Within DFT (r2SCAN), Nb<sub>7</sub>Co<sub>6</sub> μ phase is found to have a paramagnetic Curie–Weiss temperature of -182 K.
Within DFT (r2SCAN), MgFe<sub>6</sub>Sn<sub>6</sub> intermetallic (P6/mmm) is found to have an optical reflectivity R at 450 nm of 52 %, an optical reflectivity R at 550 nm of 52 %, an optical reflectivity R at 633 nm of 52 % and an optical reflectivity R at 650 nm of 52 %.
Within r2SCAN+rVV10, Ca2LaUS6 (R3) is found to have an n-type DOS effective mass of 17 m₀, an effective density of states in the conduction band at 300 K of 1.7e+21 cm^-3, a ΔE to next CB (same spin) of 0.01 eV, a density of states effective mass of holes of 27 m₀, a hole effective density of states (Nv) at 300 K of 3.6e+21 cm^-3 and a valence-band separation E<sub>v1</sub> − E<sub>v2</sub> within the VBM spin channel of 0.54 eV.
Zr<sub>2</sub>Mn<sub>3</sub>Ni intermetallic (R-3m) was studied in DFT (r2SCAN), where its shear modulus G equals 82.5 GPa, its Young's modulus equals 198 GPa, its Poisson's ratio equals 0.20, its crystal density equals 7.03 g/cc, its bulk modulus −V(∂P/∂V) equals 109 GPa and its elastic anisotropy index Aᵁ equals 0.09.
Within DFT (r2SCAN), La2IrPdGe4 (Amm2) is found to have a volume-specific absorption cross-section σ<sub>abs</sub>/V of a small sphere in H₂O (400–700 nm) of 18 μm²/μm³ and a volume-specific absorption cross-section σ<sub>abs</sub>/V of a small sphere in H₂O (700–1350 nm) of 7.2 μm²/μm³.
the strontium calcium indium nitride Sr<sub>2</sub>Ca<sub>2</sub>In<sub>2</sub>N (I4<sub>1</sub>/amd) was studied in DFT (r2SCAN), where its E<sub>form</sub> equals -0.7 eV per atom.
NaCu4O(PO4)2Cl (P21/c) was studied in hybrid DFT (HSE06), where its computed band-gap energy equals 3.4 eV.
Within DFT (r2SCAN), CaScZn10 (Pmmm) is found to have a mean Ca Bader volume of 14.0 Å³, a mean Sc Bader volume of 13.1 Å³ and a mean Zn Bader volume of 16.8 Å³.
the radium manganese neptunium oxide Ra<sub>2</sub>MnNpO<sub>6</sub> (Fm-3m) was studied in r2SCAN+U, where its Mn-projected spin moment magnitude from a calculation with spin-orbit coupling equals 4.14 μ_B, its Np-projected spin moment magnitude from a calculation with spin-orbit coupling equals 1.26 μ_B and its net μ<sub>spin</sub> (SOC) equals 5.93 μB per formula unit.
YInBi intermetallic (I4/mmm) was studied in r2SCAN+rVV10, where its interband contribution to ε<sub>2</sub> at 3 eV equals 14 and its interband contribution to ε<sub>2</sub> at 5 eV equals 6.9.
Within DFT (r2SCAN), the yttrium magnesium nitride Y<sub>3</sub>MgN (Pmmm) is found to have a PDOS(E<sub>F</sub>) of yttrium 4d orbitals per eV per atom of Y of 0.84 and a PDOS(E<sub>F</sub>) of nitrogen 2p orbitals per eV per atom of N of 0.042.
K2FeC4O4 (Fddd) was studied in DFT (r2SCAN), where its volume per atom equals 17 Å³ per atom. Measurements on it find a volume of 16.80 Å³/atom (diffraction).
the gadolinium copper oxide GdCuO<sub>3</sub> (R-3c) was studied in DFT (r2SCAN), where its shear modulus G equals 77.0 GPa, its Young's modulus equals 203 GPa, its Poisson's ratio equals 0.32, its crystal density equals 8.24 g/cc, its bulk modulus −V(∂P/∂V) equals 184 GPa and its elastic anisotropy index Aᵁ equals 0.46.
Within r2SCAN+rVV10, Cs2Rb3TlI6 (C2/m) is found to have an E<sub>form</sub> of -1.5 eV per atom.
AcTc<sub>2</sub>O<sub>8</sub>I (P-3m1) was studied in DFT (r2SCAN), where its volume per atom equals 24 Å³ per atom.
Pd<sub>6</sub>Au<sub>2</sub>Zn intermetallic (C2/m) was studied in DFT (r2SCAN), where its mean Pd Bader volume equals 15.4 Å³, its mean Au Bader volume equals 17.2 Å³ and its mean Zn Bader volume equals 11.2 Å³.